When Ti₃C₂Si MAX phase is calculated with PET-OMat-S (machine-learned potential), the ΔH_f is -0.87 eV per atom.
We ran r²SCAN on tetragonal Zr₂CN [P4/mmm] and found that its density of electronic states g(E) within roughly 0.2 eV on either side of the Fermi level is 0.237 states/eV per atom, its average band velocity magnitude at E_F is 8.481 10⁵ m/s, its Hill shear modulus is 185.8 GPa, its polycrystalline Young's modulus (Hill) is 446.3 GPa, its stiffness matrix element C11 is 489.8 GPa and its stiffness matrix element C12 is 142.7 GPa.
We ran HSE06@PBE on rhombohedral MgCdSn₂O₆ [R3] (uniaxial strain ε = +3% along [0001]) and found that its calculated energy gap is 3.34 eV.
We ran HSE on trigonal HgCd₅Se₂Te₄ [P3m1] (at the lattice parameters of HgZn₅Se₂Te₄) and found that its calculated minimum vertical band gap is 0.799 eV.
When a sheet of C is calculated with r²SCAN, the E_vac − E_F is 4.27 eV.
We ran r²SCAN on trigonal PtBi₂ (platinum dibismuthide) [P31m] (biaxially strained by -2% in the (0001) plane) and found that its calculated energy gap is 0.00 eV. As measured, unstrained PtBi2 (trigonal layered, P31m) has a band gap of 0 eV (metallic, no gap).
When wüstite (iron(II) oxide) (I4/mmm starting geometry) is calculated with GGA-PBEsol, the atomic volume is 9.6 Å3/atom. Experimentally, it has a volume of 10.12 Å³/atom (298 K, diffraction).
When monoclinic GeSi₂ [Cm] (+1.6% [010] uniaxial strain, lateral dimensions fixed) is calculated with GFN1-xTB (tight binding), the calculated energy gap is 0.31 eV.
When rhombohedral Al₄AsSb₃ [R3m] is calculated with r²SCAN, the conduction-band effective mass is 0.14 m0.
When hexagonal Ti₃Co₃Ge₂Si [P6̄] (shear strain of +3% between the [112̄0] and [11̄00] directions) is calculated with GGA-PBEsol, the calculated energy gap is 0.00 eV.
We ran r²SCAN on MgZnSe2 [P3m1] and found that its atomic volume is 24.5 Å3/atom.
When 2H-gallium arsenide is calculated with MACE-MPA-0 (machine-learned potential), the atomic volume is 23.7 Å3/atom. As measured, GaAs (F-43m) has a volume of 22.59 Å³/atom (diffraction).